Simulation summary

[EAM (force field)] TaPd3 (Pmmn) (remark: without LO-TO splitting): highest zone-center phonon frequency = 201 cm-1
[SevenNet-0 (machine-learned potential)] Y2W (I4/mmm), at a pressure of 2 GPa (remark: without LO-TO splitting): highest zone-center phonon frequency = 174 cm-1
[PET-MAD-S 1.6 (machine-learned potential)] Pb2MgSn3S6 (C2/m) (remark: without LO-TO splitting): highest zone-center phonon frequency = 328 cm-1
[PBEsol] Tl2GeI4 (I4/mmm) (remark: without LO-TO splitting): highest zone-center phonon frequency = 111 cm-1
[EAM (force field)] TiFePd2 (I4/mmm) (remark: without LO-TO splitting): highest zone-center phonon frequency = 279 cm-1
[SevenNet-l3i5 (machine-learned potential)] LaCoPtSi2 (P4/nmm) (remark: without LO-TO splitting): highest zone-center phonon frequency = 320 cm-1
[WC] LaSeH (P-6m2) (remark: without LO-TO splitting): highest zone-center phonon frequency = 1043 cm-1
[MACE-MPA-0 (machine-learned potential)] Nb8Mn (I4/mmm) (remark: without LO-TO splitting): highest zone-center phonon frequency = 233 cm-1
[PET-OMat-S (machine-learned potential)] Ga2Al2N3P (Cm) (remark: without LO-TO splitting): highest zone-center phonon frequency = 607 cm-1
[CHGNet 0.3.0 (machine-learned potential)] CoIn2GeO6 (R3) (remark: without LO-TO splitting): highest zone-center phonon frequency = 536 cm-1
[r²SCAN+D3(BJ)] C14H14N4O6 (P-1), -1.5% uniaxial strain along [100] (remark: without LO-TO splitting): highest zone-center phonon frequency = 3459 cm-1
[HSE06] Ba5Mg (Cmmm) (remark: without LO-TO splitting): highest zone-center phonon frequency = 121 cm-1
[PET-OMat-S+D3(BJ) (machine-learned potential)] MgCuAlTe3 (Cm) (remark: without LO-TO splitting): highest zone-center phonon frequency = 332 cm-1
[PET-MAD-S 1.6 (machine-learned potential)] LiAgC2N2 (R-3m) (remark: without LO-TO splitting): highest zone-center phonon frequency = 2223 cm-1
[PET-OMAD-S (machine-learned potential)] Hf3TaP4 (P3m1) (remark: without LO-TO splitting): highest zone-center phonon frequency = 412 cm-1
[rVV10] urea (CH4N2O), at a pressure of 4 GPa (remark: without LO-TO splitting): highest zone-center phonon frequency = 3471 cm-1; vs experiment: CH4N2O (P-421m): highest zone-centre phonon = 3453 cm⁻¹ (film, FTIR transmission)